Simulation summary

Crystal; Space group; Method; Result; expt.
monoclinic FeOCl·H2O; #4; r²SCAN; calculated lowest direct bandgap 2.21 eV; -
Na2BaCdP2; Pmc21; r²SCAN+rVV10; calculated lowest direct bandgap 0.53 eV; -
monoclinic lutetium pyrosilicate; #12; r²SCAN; calculated lowest direct bandgap 5.31 eV; optical gap 7.15 eV (10 K, exciton peak in synchrotron VUV luminescence excitation)
cubic Cs2LiLuI6; #225; HSE06; calculated lowest direct bandgap 4.32 eV; -
trigonal Li3BeF5; #162; r²SCAN; calculated lowest direct bandgap 8.98 eV; -
rhombohedral Ag3GeS3; #148; PBE; calculated lowest direct bandgap 1.89 eV; -
wurtzstannite copper zinc germanium sulfide; -; HSE06; calculated lowest direct bandgap 1.78 eV; smallest direct gap 2.38 eV (300 K, electrolyte electroreflectance)
monoclinic NaLuO2; #15; r²SCAN; calculated lowest direct bandgap 4.48 eV; -
triclinic Cu2SnBr2Cl4; #1; HSE06; "calculated lowest direct bandgap 2.02 eV; ρ_calc 3.50 g/cm3; decomposition energy ΔE_d (compound minus competing phases) 32 meV per atom"; -
Rb2K2AuBi; P-6m2; HSE06; calculated lowest direct bandgap 1.22 eV; -
hexagonal YGaO3; #194; HSE06; calculated lowest direct bandgap 4.68 eV; -
β-cristobalite-type germania; #122; PBE; calculated lowest direct bandgap 3.84 eV; GeO2 (rutile, P42/mnm): band gap 4.68 eV (10 K, optical absorption)